First-principles data

NaSbN2 (I-42d)
functional: PET-MAD-S 1.6 (machine-learned potential)
second-order elastic constant C44: 57.77 GPa
maximum phonon frequency at Γ (simulation cell): 776.9 1/cm
Hill-averaged Poisson ratio: 0.289
longitudinal sound velocity v_l (polycrystalline): 4.984 km/s
aggregate shear-wave velocity V_S: 2.713 km/s
Θ_D (elastic): 360.9 K

(010) Zn₃SSeTe surface (Cm, No. 8), 4.1 Å film
functional: PBE+D3(BJ)
EA: 3.2 eV

NaCrSe₂ (R3̄m, No. 166)
functional: revPBE
maximum local spin moment: 2.921 μB
observed: ordered moment 2.36 μB (for Cr, powder neutron diffraction)

In₂AlGa₅As₈ (Cm, No. 8)
functional: r2SCAN
crystal density: 5.175 g cm⁻³
mean nearest-neighbour distance: 2.475 Å
lattice parameter along the a axis: 14.17 Å
b lattice parameter: 8.165 Å
lattice parameter c: 8.179 Å
interaxial angle β in the conventional cell: 125.2 deg

(100) Fe₃Co surface (Pmma, No. 51), 5.9 Å film
functional: LDA
average DOS within approximately ±0.2 eV of the Fermi level: 0.946 states/eV per atom
near-E_F spin polarization: -48.46 %
maximum local spin moment: 2.769 μB

GaAlSb₂ (R3m, No. 160), Zn(Al), 1 in 7
functional: PBE
remark: doubtful
energy of substitution: 0.4 eV

BaAlSi (P-6m2), (11-20) surface, 6.4 Å film
functional: PET-MAD-S 1.6 (machine-learned potential)
E_surf: 0.9 J/m2

Bi₃SbS₂TeSe₃ (Cm, No. 8)
functional: optB88-vdW
remark: doubtful: the gap is so narrow that the bands may be inverted
hole effective mass (harmonic mean over directions): 0.295 m_e

Al₃GaN₄ (Pm3̄m, No. 221), neutral Hᵢ, 32-atom cell
functional: optB88-vdW
calculated largest E_g near the Fermi energy: 1.679 eV
calculated HOMO-LUMO energy gap ΔE_HL: 0.000 eV
observed: Al0.75Ga0.25N (alloy, wurtzite, P63mc): band gap 5.25 eV (film, 300 K, deep-UV photoluminescence)

(100) TaNbTe₈ surface (P422, No. 89), 13.3 Å film
functional: RPBE
remark: doubtful: it includes the strain energy of another functional's geometry
E_surf: 0.1 J/m2

(010) Ni₃In₂Sb₂ surface (Cm, No. 8), 8.1 Å film
functional: r2SCAN
remark: doubtful: it includes the strain energy of another functional's geometry
E_surf: 1.0 J/m2

HfZrN₂ (Pmma, No. 51), Pb(Hf), 25% Pb
functional: r2SCAN
lattice parameter along the a axis: 5.535 Å
b lattice parameter: 3.225 Å
lattice parameter c: 5.585 Å
mean distance between the dopant and its 6 nearest neighbours: 2.515 Å
lattice volume change on a per-atom basis: 5.738 %

CuTi2S4 (I41/amd), Zn substituting for Cu, 1 in 4
functional: PBE
remark: doubtful
average DOS within approximately ±0.4 eV of the Fermi level: 0.533 states/eV per atom

orthorhombic NiGe (Pnma), (001) surface, 5.7 Å film
functional: PBEsol
mean nearest-neighbour distance: 2.317 Å
z_max − z_min of the slab's atomic positions: 4.466 Å
min. internuclear distance: 2.303 Å

WMo, (001) film, about 13 Å thick ({110} on the underlying cubic axes), with Ta for the outermost Mo
functional: PBEsol+SOC
electron work function: 4.9 eV

hexagonal ZnTe (P6₃mc, No. 186)
functional: r2SCAN
remark: doubtful: it includes the strain energy of another functional's geometry
heat of formation: -0.6 eV/atom
observed: ZnTe (F-43m): formation enthalpy -119.3 kJ/mol, or -0.6182 eV/atom (298 K)

Sr₂HfZrO₆ (C2/m, No. 12)
functional: WC
remark: doubtful: it includes the strain energy of another functional's geometry
mixing energy relative to SrHfO₃ and SrZrO₃ in the Imma structure: 0.013 meV atom⁻¹

YCuAsP (P4/nmm, No. 129)
functional: r2SCAN
lattice parameter along the a axis: 3.810 Å
lattice parameter c: 9.787 Å

Zn2SiO4 (I-42d), neutral Cu interstitial, 28-atom cell
functional: MS2
calculated largest E_g near the Fermi energy: 1.499 eV
calculated HOMO-LUMO energy gap ΔE_HL: 0.000 eV
observed: undoped Zn2SiO4 (willemite, R-3): band gap 5.4 eV

Mg₁₄SiBi (Amm2, No. 38), neutral V(Mg) (site 5 of 7), 32-atom cell
functional: PBE
average DOS within approximately ±0.4 eV of the Fermi level: 0.449 states/eV per atom

(112̄0) Li₄AgCuSb₂ surface (R3m, No. 160), 4.6 Å film
functional: PBE
mean nearest-neighbour distance: 2.636 Å
z_max − z_min of the slab's atomic positions: 2.995 Å
min. internuclear distance: 2.555 Å

β-Li₃AsO₄
functional: r²SCAN+rVV10
calculated largest E_g near the Fermi energy: 5.219 eV
calculated HOMO-LUMO energy gap ΔE_HL: 5.219 eV

SnGeSiN4 (Pm), In substituting for Sn (site 1 of 2), 1 in 4
functional: PBE+D3(BJ)
remark: doubtful: it includes the strain energy of another functional's geometry
energy of substitution: 1.6 eV

Li₂Fe₂PAs (P4mm, No. 99), Mg(Li) (next to 4 As, 4 Fe and 1 P), 12.5% Mg
functional: PBEsol
average DOS within approximately ±0.4 eV of the Fermi level: 0.520 states/eV per atom

RhCu (P6̄m2, No. 187)
functional: SevenNet-0 (machine-learned potential)
min. optical phonon freq. at Γ (imag. as negative): 111.0 1/cm

WSTe (P-3m1), sheet, 2 layers
functional: PBE+D3(BJ)
energy of cleavage: 0.7 J/m2

In3Se2S (Cm)
functional: HSE06@PBE
calculated smallest valence-to-conduction band gap at the same k-point: 1.104 eV

MgCdHf2Re4Fe4 (P1)
functional: PBEsol
net spin moment: 0.4 μB/atom

(100) RbAuI₃ surface (C2/m, No. 12), 11.7 Å film
functional: SCAN
remark: doubtful: it includes the strain energy of another functional's geometry
E_surf: 0.1 J/m2

BiBr₃, ultrathin sheet
functional: PBE
ionization potential: 7.3 eV

NiAg (P6̄m2, No. 187)
functional: revPBE
remark: doubtful
average DOS within approximately ±0.2 eV of the Fermi level: 1.088 states/eV per atom
near-E_F spin polarization: -60.62 %

beta-Ge3N4 (P63/m), neutral Ge vacancy, 28-atom cell
functional: PBE
net spin magnetization integrated over the cell: 4 μB